Computed values

We ran DD-PBE0 on Cd substituting for Al in LuAlB2O6 in R-3, no. 148 (1 out of 4) and found that its theoretical largest E_g near the Fermi energy is 6.901 eV, its theoretical energy gap between occupied and unoccupied states is 0.000 eV, its M_tot per cell is 1 μB and its maximum local spin moment is 0.107 μB. When a neutral Al-on-In antisite defect in ordered In0.25Al0.75As0.25Sb0.75 in Amm2, no. 38 (32-atom supercell) is calculated with HISS, the theoretical largest E_g near the Fermi energy is 1.280 eV and the theoretical energy gap between occupied and unoccupied states is 1.280 eV. We ran GGA-PBEsol on S substituting for O (site 2 of 6) in ε-silver vanadium oxide (S doping level: 9.09%) and found that its theoretical largest E_g near the Fermi energy is 0.597 eV and its theoretical energy gap between occupied and unoccupied states is 0.597 eV. In the lab, Ag2V4O11 (C2/m) shows a band gap of 2.1 eV (nanostructure, UV-vis absorption). We ran PBEsol+D3(BJ) on Li2SrAsH in Cmcm, no. 63 and found that its theoretical largest E_g near the Fermi energy is 1.118 eV and its theoretical energy gap between occupied and unoccupied states is 1.118 eV. When Ga substituting for Ge (site 1 of 2) in Ag4HgGe2S7 in Cc, no. 9 (1 out of 4) is calculated with r²SCAN, the theoretical largest E_g near the Fermi energy is 0.960 eV and the theoretical energy gap between occupied and unoccupied states is 0.000 eV. When a neutral Sc vacancy (site 2 of 2) in ordered YSc1.5Ga0.5N3 in C2/m, no. 12 (36-atom supercell) is calculated with HSE06 (remark: doubtful: a missing or small moment may come from starting with too little spin, or none), the theoretical largest E_g near the Fermi energy is 1.836 eV. We ran HSE06 on Ga substituting for Sn (next to 3 S and 3 Se) in Pb3Sn3S4Se2 in P-1 (1 in 9) (remark: doubtful: the cells may differ in a second way, such as a distortion that only some of them made, so their differences needn't come from the stated change) and found that its theoretical largest E_g near the Fermi energy is 0.240 eV. When CsInF3 in R-3, no. 148 is calculated with B3LYP, the theoretical largest E_g near the Fermi energy is 4.491 eV and the theoretical energy gap between occupied and unoccupied states is 4.491 eV.